Calculated properties

crystal	symmetry	system	theory	remark	result	measured
Nb4Na2O11	R-3c	-	HSE	-	calculated least direct gap 4.35 eV	Nb4Na2O11 (C2/c): band gap = 3.6 eV (powder)
Tl23Cu8MoBr48	P-1	-	r2SCAN+U+rVV10	-	formation energy -0.7 eV/atom	-
ZrBS	Cmcm	(010) face	r2SCAN+rVV10	-	surface energy 0.3 J/m2	-
ordered Ba0.5Sr0.25Ca0.25F2	I4/mmm	-	SCAN	-	volume 17 Å³/atom	-
ordered Ga0.5Al0.5BO3	Cc	-	HSE	-	calculated least direct gap 6.17 eV; calculated band gap with spin-orbit coupling 6.17 eV	-
Cu3O4	C2/m	(100) face	r2SCAN+U+rVV10	-	surface energy 0.5 J/m2	-
Rh2TiSn	Fm-3m	(211) surface	r²SCAN	-	surface energy 1.4 J/m2	-
HgTe	Pa-3	-	r2SCAN+rVV10	-	density 8.70 g/cm³; energy above competing phases 43 meV/atom; cohesive energy 1.74 eV/atom; states at Fermi level 0.01 per eV per atom	HgTe (F-43m): density = 8.17 g/cm³, cohesive energy = 1.64 eV per atom
Ac5Nd3O12	P3m1	V_O	r2SCAN, against HSE06's band edges	4f levels left out	defect's donor level, below the conduction-band bottom 1.02 eV	-
W3Al2N6	P63/mcm	-	DD-r2SCANH with spin-orbit coupling	-	calculated band gap 0.9 eV	-
PtSi15O32	C2/m	-	GGA-PBEsol	-	shear modulus 195 GPa; Young's modulus 478 GPa	-
Ga2Ir2La	P4/nmm	(101) face	r²SCAN	-	surface energy 1.5 J/m2	-
TcLi2O3F3	P31m	-	r²SCAN	-	formation energy -2.3 eV/atom	-
Co8Fe6NaSb2	P4/mmm	-	r²SCAN	the magnetic order is undecided	largest atomic moment 3.06 μB; magnetisation 1.48 T; size of the spin polarisation at Fermi level 36 %; lead of parallel spins over the best other order 0.0 meV per magnetic atom	-
BiLiSeI2	P3c1	-	r2SCAN+D4	-	volume 35 Å³/atom	-
Cu2RbBr3	Pnma	-	r2SCAN+rVV10	-	volume 27 Å³/atom	-